Computed values

With HISS, we obtain for SnSi$_4$Ge$_2$C in Cm a computed E$_g$ of 0.00 eV.
Calculations on SnGeSi$_2$O$_8$ in Cmm2 with DFT (PBEsol) yield a m$_h$* (harmonic average over directions) of 1.371 m_e, a modulus of rigidity (Hill average) of 144.6 GPa, a Young's modulus E in the Hill approximation of 362.2 GPa, a Poisson's ratio (Hill) of 0.252 and an isotropic aggregate V$_P$ of 8.818 km/s.
With HISS, we obtain for Ba2SbZnN in P4/mmm a D(E) averaged from about 0.2 eV below to about 0.2 eV above E$_F$ of 0.365 states/eV per atom.
With LDA+U, we obtain for Cu$_3$PSe$_4$ in I$\bar{4}$2m a Debye temperature from elastic constants of 285.1 K.
Calculations on ZrGeO4 in Cmmm with PET-OMAD-S (machine-learned potential) yield a lowest Γ-point phonon frequency excluding acoustic modes (imaginary reported as negative) of 109.6 cm⁻¹.
Calculations on Ca$_6$Se$_3$O$_2$ in C2/m (-0.5% biaxial strain in the (001) plane) with r2SCANh yield a computed E$_g$^dir of 1.072 eV, a strain energy per atom of 0.440 meV atom⁻¹ and an average in-plane normal stress (+ tensile, − compressive) of -0.628 GPa.
Calculations on the Ti-W compound Ti$_3$W$_5$ in Im$\bar{3}$m with DFT-LDA yield an atomic volume of 15.1 Å^3/atom.
Calculations on PbCs$_2$ClI$_4$Br in I4mm with HSE06 hybrid DFT yield an enthalpy of formation of -1.11 eV atom⁻¹.
With DFT (PBEsol), we obtain for Al$_3$GaAsSb$_3$ in P3m1 (+1.2% uniaxial strain along [0001]) a strain energy per atom of 1.281 meV atom⁻¹ and a σ (uniaxial, tension positive) of 1.260 GPa.
Calculations on the Sr-Mg-Au-Sn compound SrMgAu$_2$Sn in I$\bar{4}$m2 with OFR2 yield a computed E$_g$ of 0.00 eV.
With optB86b-vdW, we obtain for the Ti-W-Pd compound Ti$_3$WPd$_2$ in Cmmm a D(E) averaged from about 0.2 eV below to about 0.2 eV above E$_F$ of 0.975 states/eV per atom.
Calculations on yttrium rhodium carbide (YRhC$_2$) in Amm2 with LDA+SOC yield a D(E) averaged from about 0.2 eV below to about 0.2 eV above E$_F$ of 0.205 states/eV per atom.
Calculations on barium strontium fluoride (BaSrF$_2$) in R$\bar{3}$m (-1.5% biaxial strain in the (0001) plane) with HSE06 hybrid DFT yield an atomic volume of 28.1 Å^3/atom.
Calculations on Bi$_3$Al$_3$Cd$_2$ZnTe$_3$ in Cm with PET-MAD-S 1.6+D3(BJ) (machine-learned potential) yield an enthalpy of formation of -0.26 eV atom⁻¹.
Calculations on Al2In3P4Sb in R3m with SCAN+rVV10 yield an enthalpy of formation of -0.35 eV atom⁻¹.
Calculations on chalcopyrite AlAgTe$_2$ (at 4 GPa) with DFT (PBEsol) yield an atomic volume of 28.0 Å^3/atom. Measurements on AlAgTe2 (I-42d) at ambient pressure find a volume of 29.31 Å³/atom (diffraction).
With HSE06 hybrid DFT, we obtain for silver gold aluminum oxide (AgAuAl$_2$O$_4$) in P$\bar{6}$m2 (+1% uniaxial strain along [0001]) a computed E$_g$^dir of 2.845 eV.
Calculations on Ru$_2$LaSi$_2$N in I4/mmm with SevenNet-l3i5 (machine-learned potential) yield an enthalpy of formation of -0.82 eV atom⁻¹.
Calculations on N$_2$O in Pnma with r2SCAN+D3(BJ) yield a computed E$_g$^dir of 6.526 eV.
Calculations on CaLa2HfO6 in R3 with DFT (PBEsol) (remark: without LO-TO splitting) yield a top zone-centre optical mode of 654 cm⁻¹.
Calculations on TaNbRu4Rh2 in P4/mmm with PET-OMat-S (machine-learned potential) (remark: without LO-TO splitting) yield a top zone-centre optical mode of 202 cm⁻¹.
With PET-OMAD-S+D3(BJ) (machine-learned potential), we obtain for cesium potassium calcium phosphide (CsKCa$_2$P$_2$) in P4mm an atomic volume of 30.4 Å^3/atom.
With HSE06 hybrid DFT, we obtain for alpha-cristobalite SiO$_2$ in P4$_1$2$_1$2 (+3% uniaxial strain along [001], other dimensions held) a mean nearest-neighbour distance of 1.608 Å, a shortest center-to-vertex distance in the O coordination polyhedron of 1.608 Å and a maximum first-shell O–neighbour separation r$_{max}$ of 1.609 Å.
With DFT (PBEsol), we obtain for KAgF2 in P63/mmc (-1.5% biaxial strain in the (11-20) plane) an atomic volume of 16.0 Å^3/atom.